Computed values

Ba2Zn(PO4)2 in C2/m was studied in the study of doping limits (r2SCAN, against HSE06's band edges), where its n-type dopability limit below the conduction-band minimum (CBM) equals 0.90 eV.
NaCdSbS3 in C2/c was studied in r2SCAN+rVV10, where its volume per atom equals 23 Å^3/atom.
Within DFT (r2SCAN), layered perovskite Li2SrTa2O7 in I4/mmm is found to have an E_f of -3.0 eV/atom.
Within DFT (r2SCAN), a neutral Te vacancy defect in Cu2GeTe3 in Imm2 (under tellurium-rich conditions) is found to have a formation enthalpy of 1.4 eV.
An Al substitutional on Ti in BaSr3Ti4O12 in I4mm was studied in r2SCAN, against HSE06's band edges, where its donor level below the CBM equals 2.83 eV, its depth of the deepest CTL from the closest band edge equals 0.51 eV, its acceptor level above the VBM equals 0.51 eV, its defect capture barrier E_b (classical) equals 0.94 eV and its photon energy at the acceptor emission maximum equals 1.94 eV.
CdGaAsS in R3m was studied in HSE06+D3, where its net magnetization equals 0.0 μ_B/atom.
Er2Si2O7(001) surface in P2_1/c was studied in DFT (r2SCAN), where its surface energy per unit area equals 1.5 J/m2.
Within DFT (r2SCAN), AgZn2InS4 in I-4 is found to have a volumetric mass density of 4.58 g cm⁻³, a signed distance to the hull of all other phases (positive above) of 13 meV per atom and a crystal binding energy relative to isolated atoms of 3.26 eV/atom.
Within DFT (r2SCAN), CrIrO4 in Cmmm is found to have a G of 115 GPa and an elastic modulus (E) of 299 GPa.
Sr12YCu12Sc11Se36 in C2/m was studied in DFT (r2SCAN), where its volumetric mass density equals 5.28 g cm⁻³, its signed distance to the hull of all other phases (positive above) equals 1 meV per atom and its crystal binding energy relative to isolated atoms equals 4.59 eV/atom.
Within DFT (r2SCAN), Ta5Mo2 in C2/m is found to have a K_0 of 220 GPa.
As at an interstitial site in pyrochlore Sc2Si2O7 in Fd-3m was studied in the study of a defect (r2SCAN, against HSE06's band edges), where its E_f(defect) at E_F = (E_V + E_C)/2 for the most favorable chemical potentials equals 8.68 eV and its interstitial E_f at E_F = E_g/2 (elemental chemical potential) equals 8.68 eV.
Sr4RhO6 in R-3c was studied in DFT (r2SCAN), where its E_f equals -2.5 eV/atom.
Interstitial B in ScSi3 in Cmcm was studied in DFT (r2SCAN), where its M_tot(host cell + one B atom) − M_tot(host cell) equals 0.00 Bohr magnetons.
Within G0W0@r2SCAN, AgCd2InSe4 in I-42m (start: r²SCAN, carriers: both) is found to have a G₀W₀ quasiparticle hole mass in the direction of largest mass of 0.83 m₀, an assured valence-band density of states effective mass in the G0W0 approximation of 0.68 m₀, a p-type Fermi surface complexity factor N_v*K* from G0W0 of 0.9 and an assured Fermi surface complexity factor for holes from G0W0 of 0.9.
Ni7GeC32O32 in R3 was studied in r2SCAN+rVV10 (remark: the magnetic order is undecided), where its largest atomic magnetic moment equals 0.17 Bohr magnetons and its volume magnetization μ_0M equals 0.02 T.
Within DFT (r2SCAN), Na2Au(110) surface in I4/mcm is found to have a work function Φ of 2.6 eV.
Within RPBE, In3Sn in C2/m (remark: relaxed again to a volume 11% larger than its try's) is found to have a CO adsorption energy using the revised PBE functional of Hammer, Hansen and Nørskov of 0.00 eV, a COOH adsorption energy using the revised PBE functional of Hammer, Hansen and Nørskov of 0.32 eV and a CO adsorption energy minus COOH adsorption energy using the RPBE functional of -0.32 eV.
Within hybrid DFT (HSE06), Cs3PdBr5 in P4/mbm is found to have a calculated band-gap energy of 2.9 eV.
Within G0W0@r2SCAN (with r2SCAN's spin-orbit coupling added), Ca2InPN4 in I-4 is found to have a calculated direct QP gap (G₀W₀+SOC) of 4.52 eV and a calculated minimum direct gap minus fundamental gap from G0W0 with spin-orbit coupling of 0.56 eV.
Co3Al2B2(061) surface in Cmmm was studied in r2SCAN+rVV10, where its work function Φ equals 4.9 eV.
Within G0W0@r2SCAN, ZnAlSbTe in Pmm2 is found to have a calculated E_g (G0W0) of 1.61 eV.
Within HSE06, as a correction to r2SCAN+rVV10, AgCr3O8(001) surface in C2/m (atoms: as cut) is found to have an ionisation potential at the HSE06 level of 6.00 eV and a HSE06 electron affinity of 3.70 eV.
Within hybrid DFT (HSE06), ordered In1.5Al0.5O3 in R-3 is found to have a volume per atom of 12 Å^3/atom.
Ba2HfO4 in Pbam was studied in DFT (r2SCAN), where its G equals 45 GPa and its elastic modulus (E) equals 117 GPa.
Within r2SCAN+U, KLuMnWO6 in P2_1 is found to have a net magnetization of 0.0 μ_B/atom.
Within DFT (r2SCAN), Sc5Hf3N8 in R-3m is found to have a volumetric mass density of 7.92 g cm⁻³, a signed distance to the hull of all other phases (positive above) of -7 meV per atom, a crystal binding energy relative to isolated atoms of 7.00 eV/atom and a DOS at E_F of 0.20 per eV per atom.
Na2AgSn2(001) surface in I4_1/amd was studied in the study of adsorption in HSE06 (starting from r2SCAN+rVV10's structures), where its ΔE_ads(COOH) at the HSE06 level equals -0.37 eV.
Bi4Sb3Te in Pm was studied in r2SCAN+rVV10, where its E_f equals 0.0 eV/atom.
Na3AlTe3 in P2_1/c was studied in DFT (r2SCAN), where its volume per atom equals 31 Å^3/atom. In experiments on Na3AlTe3 (P21/c), the volume is 31.50 Å³/atom (diffraction).
Ti2Sn in P6_3/mmc was studied in DFT (r2SCAN), where its elongation ratio of the Wulff shape equals 1.06, its flatness of the equilibrium crystal shape equals 1, its largest {hkl} Wulff area fraction equals 52 %, its area-weighted mean surface energy from the Wulff construction equals 1.55 J/m2, its E_form (5 nm NP) equals -0.143 eV/atom and its ECS sphericity equals 0.94.
Within r2SCAN+rVV10, RuPS in P2_1/c is found to have a K_0 of 190 GPa.